Computed values

The (111) facet of fluorite-type AuGa2 (d_slab = 3.5 Å) was studied in LDA, where its average DOS within approximately ±0.2 eV of the Fermi level equals 0.372 states/eV per atom.
ruthenium trioxide (RuO3) in #182 was studied in r²SCAN, where its unit-cell parameter a equals 4.722 Å, its cell parameter along the c axis equals 4.340 Å, its D_calc equals 5.907 g/cm3, its avg. NN distance r_NN equals 1.880 Å and its smallest interatomic separation equals 1.880 Å.
A selenium substitutional on sulfur (site 1 of 2) in In3Ga3S2Te4 in #8 (1/6 substitution) was studied in MS-PBEl (remark: doubtful: it includes the strain energy of another functional's geometry), where its substitution energy equals -0.1 eV.
Ba4Zn3AgPb4 in #44 was studied in PBEsol, where its average DOS within approximately ±0.4 eV of the Fermi level equals 0.557 states/eV per atom and its formation energy referenced to the P63/mmc phases of BaZnPb and BaAgPb equals -7.371 meV per atom.
A neutral hafnium monovacancy (site 2 of 3) in ordered Hf2.5Zr0.5CN2 in #164 (36-atom supercell) was studied in r²SCAN, where its mean outward NN displacement Δr around the defect equals 0.079 Å and its largest displacement magnitude among host-lattice atoms equals 0.080 Å.
Within PBEsol, InSiCN in #156 is found to have a volume of 13 Å³/atom.
Within PBEsol, the (100) facet of TiPd3 in #139 (d_slab = 9.7 Å) is found to have a work function φ of 4.6 eV.
A sheet of W2O3I4 in C2/m (2 layers) was studied in r²SCAN+rVV10, where its work function φ equals 4.8 eV.
Within r²SCAN, the (10-10) facet of Au2Cu in #189 (d_slab = 13.0 Å) is found to have a work function φ of 4.9 eV.
Ag2SiSTe2 in #36 was studied in MS-B86bl, where its volume equals 27 Å³/atom.
The (100) facet of In3PAs2 in #119 (d_slab = 6.4 Å) was studied in HSE06, where its calculated energy gap equals 1.1 eV. When bulk In3PAs2 (alloy, F-43m) is measured, the band gap is 0.7 eV (0 K, transmission edge and photoluminescence).
Ba4AgAuO4F2 in #12 was studied in SevenNet-0+D3(BJ) (machine-learned potential), where its volume equals 23 Å³/atom.
A gadolinium substitutional on strontium in orthorhombic SrCuO2 (1/8 substitution) was studied in PBEsol, where its unit-cell parameter a equals 3.536 Å, its b lattice parameter equals 15.94 Å, its cell parameter along the c axis equals 3.930 Å, its average of the 7 shortest interatomic distances from the doping site equals 2.427 Å and its change in cell volume per atom equals -1.194 %.
Within MACE-MPA-0 (machine-learned potential), HfZr2S2Se4 in #8 (remark: doubtful: it includes the strain energy of another functional's geometry) is found to have a formation energy from the elements of -1.4 eV per atom.
A neutral gold monovacancy (10-fold site) in Au5AgSb in #123 (28-atom supercell) was studied in LDA, where its average DOS within approximately ±0.4 eV of the Fermi level equals 0.358 states/eV per atom.
Within PBEsol, a neutral yttrium monovacancy (site 2 of 3) in Y5S6 in #12 (33-atom supercell) is found to have an average DOS within approximately ±0.4 eV of the Fermi level of 0.288 states/eV per atom.
The (001) facet of Pd2B in #58 (d_slab = 4.7 Å) was studied in HSE06 (remark: doubtful: it includes the strain energy of another functional's geometry), where its surface energy σ equals 2.0 J/m^2.
Within HSE06, Sn2Ge7C3 in Cm is found to have an average DOS within approximately ±0.4 eV of the Fermi level of 0.029 states/eV per atom.
A neutral tellurium monovacancy (next to 1 V and 2 Zr) in a sheet of Zr2VTe6 (27-atom supercell) was studied in HISS, where its largest local magnetic moment (spin contribution) equals 2.022 Bohr magnetons.
Within PBEsol, the (010) facet of LaIrIn2 in #63 (d_slab = 5.1 Å) is found to have a surface energy σ of 1.0 J/m^2.
Within r²SCAN, a neutral zinc monovacancy in ordered Mg0.5Zn0.5S in #122 (32-atom supercell) is found to have a total spin moment per cell of 2 Bohr magnetons and a largest local magnetic moment (spin contribution) of 0.321 Bohr magnetons.
Within HSE06, the (001) facet of K2TlCl3 in #71 (d_slab = 13.3 Å) is found to have an IP of 5.6 eV.
Within r²SCAN, FeRh4ZnPb2 in #123 is found to have a volume of 16 Å³/atom.
A 2D sheet of ordered Sn0.5Ge0.5S0.75Se1.25 in #6 (3 layers thick) was studied in r²SCAN+D3(BJ), where its cleavage energy E_cl equals 0.3 J/m^2.
Pd7Ag6 in #166 was studied in r²SCAN (remark: doubtful), where its average DOS within approximately ±0.4 eV of the Fermi level equals 0.486 states/eV per atom.
Within LDA, a neutral tin monovacancy in Sr5Ga2Sn in #69 (32-atom supercell) is found to have an average DOS within approximately ±0.4 eV of the Fermi level of 0.903 states/eV per atom.
Within PBEsol, NiAuAgIn2 in #156 is found to have a bulk modulus B of 105 GPa.
A lithium substitutional on gallium in chromium gallium carbide MAX phase in #194 (1/8 substitution) was studied in r²SCAN, where its substitution energy equals 0.4 eV.
A film with its surfaces parallel to the (111) planes of Ir6Al2B (≈9-Å-thick layer with the outermost Al substituted by Ga, indices in the ordered crystal's lattice basis) was studied in HSEsol, where its average DOS within approximately ±0.2 eV of the Fermi level equals 0.537 states/eV per atom.
Within HSE06, Sb substituting for Co in Co3Si in P63/mmc (1 in 18) is found to have a substitution energy of 0.9 eV.
Within r²SCAN+D4, ordered In0.6Al0.4P in #8 is found to have a m_e* of 0.35 mₑ.
Within r²SCAN, SrIn5 in F-43m is found to have a unit-cell parameter a of 8.811 Å.